First-principles data

crystal, space group, case, theory, remark, result, expt.
FeTeSe, Pmn21, -0.75% uniaxial strain along [010], DFT-PBEsol, -, softest optical mode frequency at q = 0 (negative if unstable) 123.7 cm⁻¹, -
AlBiFe2O6, R3, at 3 GPa, DFT-PBE, -, magnetic moment per atom 0.00 μB/atom, -
B5AlN3Sb3, Pm, -, DFT-PBE, -, cell volume per atom 15.3 Å^3/atom, -
tetragonal perovskite SrRuO3, I4/mcm, +3% uniaxial strain along [110], DFT-PBE, -, magnetic moment per atom 0.37 μB/atom, "unstrained SrRuO3 (perovskite): saturation moment per atom = 0.32 μB (approximate, ground state)"
MoSeTe, -, two-dimensional (2D) nanosheet, WC, -, calculated electronic band gap 1.40 eV, -
Al2AsSb, R3m, +2.4% biaxial strain in the (10-10) plane, DFT (r2SCAN), -, energy relative to the unstrained structure 11.88 meV per atom; mean biaxial stress (tension positive) 2.985 GPa, -
Cs2S3, Cmc21, -, DFT (r2SCAN), -, ρ 3.421 g/cm^3; mean nearest-neighbour distance 2.630 Å; lattice constant a 7.721 Å; b 11.14 Å; lattice constant c 8.167 Å; mean distance between the S site and its first-shell neighbors 2.081 Å, "density = 3.47 g/cm³, a = 7.712, b = 10.939, c = 8.111 Å (diffraction, on the paper's own axes)"
WZrS4, P-6m2, -, GFN1-xTB (tight binding), doubtful: it relaxed to a cell whose proportions differ from the given one's by over 8%, density of electronic states g(E) within roughly 0.2 eV on either side of the Fermi level 0.187 states/eV per atom, -
Fe2V4O13, Fmmm, -, PBE+U, -, cell volume per atom 12.5 Å^3/atom, Fe2V4O13 (P21/c): volume = 14.66 Å³/atom (diffraction)
alpha-Sn, Fd-3m, -1.6% uniaxial strain along [001], PET-OMAD-S (machine-learned potential), -, cell volume per atom 34.6 Å^3/atom, unstrained Sn (Fd-3m): volume = 34.19 Å³/atom (diffraction)
LaLuO3, P21/m, -, HSE06@PBE, -, calculated electronic band gap 5.88 eV, "LaLuO3 (perovskite, Pnma): optical gap = 5.6 eV"
VNbO4, Cmmm, -, DFT (LDA), -, density of electronic states g(E) within roughly 0.2 eV on either side of the Fermi level 0.587 states/eV per atom; spin polarization P close to the Fermi level 81.88 %; largest local spin magnetic moment μ_spin 1.463 Bohr magnetons, -
AgZn, R-3m, -, MACE-MPA-0 (machine-learned potential), -, cell volume per atom 16.4 Å^3/atom, AgZn (Pm-3m): volume = 15.72 Å³/atom (diffraction)
ε-TiH2, I4/mmm, -, PET-OMat-S (machine-learned potential), -, heat of formation -0.51 eV/atom, "formation enthalpy = -144 kJ/mol, or -0.499 eV per atom (the most negative of five values that differ by 15%)"
NiZrNb2O8, P2, -, PBE+U, -, lattice constant a 4.836 Å; b 5.791 Å; lattice constant c 5.136 Å; angle between the a and c axes of the conventional cell 90.90 °, -
MnFeSe2, P-4m2, -, DFT (r2SCAN), -, magnetic moment per atom 1.00 μB/atom, -